Simulation summary

tetragonal ThAc2Te4 (space group No. 122) by r²SCAN+rVV10 → cell volume per atom 33 Å³/atom
PtTe2 (space group P-3m1) by vdW-DF-cx → theoretical band gap E_g 0.0 eV [expt.: PtTe2 (1T monolayer, P-3m1): band gap = 0.51 eV (monolayer, film, scanning tunneling spectroscopy)]
monoclinic K2P4O11 (space group No. 5) by HSE06 → theoretical minimum vertical gap between the valence and conduction bands 7.05 eV
orthorhombic NbAgRb2S4 (space group No. 70) by r²SCAN+rVV10 → theoretical band gap E_g 2.5 eV
rhombohedral RhMnO3 (space group No. 146) by HSE06 → theoretical minimum vertical gap between the valence and conduction bands 1.78 eV, ρ 6.65 g/cc
LiCuGe (space group P63/mmc) by a learned potential, on a structure that the potential relaxed and DFT didn't → V_MLIP (MLIP-relaxed geometry, not DFT-relaxed) 13.86 Å³/atom, ΔE_f with both energy and relaxation from an ML potential instead of DFT -0.196 eV atom⁻¹, MLIP energy above competing phases (MLIP-relaxed structure, no DFT relaxation) 44 meV per atom
InAlTe3 (space group Cm) by r2SCAN → cell volume per atom 40 Å³/atom
orthorhombic Cd2Hg5Se2I10 (space group No. 38) by PBE → ρ 3.10 g/cc, E_hull (compound itself excluded from the hull) 34 meV per atom, crystal binding energy relative to isolated atoms 1.46 eV atom⁻¹
orthorhombic CrTbB4 (space group No. 65) by PBE (remark: 4f levels left out) → theoretical band gap E_g 0.0 eV
tetragonal HgLi2O2 (space group No. 139) by r2SCAN → cell volume per atom 12 Å³/atom
orthorhombic HfBaSe2S (space group No. 62) by HSE06 → theoretical minimum vertical gap between the valence and conduction bands 1.42 eV
hexagonal BaRa4O5 (space group No. 194) by r2SCAN → magnetization M 0.0 Bohr magnetons per atom
cubic VNaF6 (space group No. 225), element: K by the filling of voids (a learned potential's choice of filling) → inserted K per f.u. 1
orthorhombic Zr2EuSrO6 (space group No. 44) by r2SCAN → cell volume per atom 14 Å³/atom
orthorhombic Zn2MnAs2 (space group No. 59) by r²SCAN+rVV10 → magnetization M 0.0 Bohr magnetons per atom
trigonal ZnCuNaTe2 (space group No. 156) by r2SCAN → formation energy per atom -0.6 eV atom⁻¹
monoclinic OsLiO2F2 (space group No. 13) by r2SCAN → cell volume per atom 11 Å³/atom
triclinic Hg2B2O5 (space group No. 2) by HSE06 → theoretical band gap E_g 3.9 eV
monoclinic VZn3SiN5 (space group No. 4) by r2SCAN → ρ 5.22 g/cc, E_hull (compound itself excluded from the hull) 12 meV per atom, crystal binding energy relative to isolated atoms 4.50 eV atom⁻¹
Li2PdBi2 (space group P21/c) by r2SCAN → formation energy per atom -0.4 eV atom⁻¹
trigonal Pb3Tl2Pd3Cs (space group No. 156) by r2SCAN → magnetization M 0.0 Bohr magnetons per atom
monoclinic GaCsTe3 (space group No. 14) by r²SCAN+rVV10 → ρ 4.97 g/cc, E_hull (compound itself excluded from the hull) 4 meV per atom, crystal binding energy relative to isolated atoms 2.98 eV atom⁻¹
Fe3Cr7O16 (space group P1) by HSE06 → theoretical band gap E_g 1.2 eV
monoclinic Pt4Rb3Cs5 (space group No. 6) by r2SCAN → cell volume per atom 38 Å³/atom